DFT results

Compound, Space group, Method, B0 [GPa], experiment
Ti4WMn5, P4/mmm, r²SCAN, 154, -
Zn2WO4, C2/c, r²SCAN+U, 92, -
SrPt2ZnGa2, P-3m1, r²SCAN, 91, -
Zn4Be3Si3O12S, P-43n, r²SCAN, 136, -
Eu3Ga2, C2/c, r²SCAN, 34, -
Sc2RuAg, Fm-3m, r²SCAN, 122, -
Ca2B5, C2/c, r²SCAN, 95, -
ZrRh7, Fm-3m, r²SCAN, 252, -
Sc4Co3Zn, P4/mmm, r²SCAN, 92, -
Tl3BO3 (thallium(I) orthoborate), P63/m, r²SCAN, 26, -
2H-VSe2, P63/mmc, r²SCAN+rVV10, 42, "VSe2 (1T trigonal, P-3m1): bulk modulus 46.5 GPa (300 K, high-pressure powder x-ray diffraction)"
HfPdPt2, P4/mmm, r²SCAN, 233, -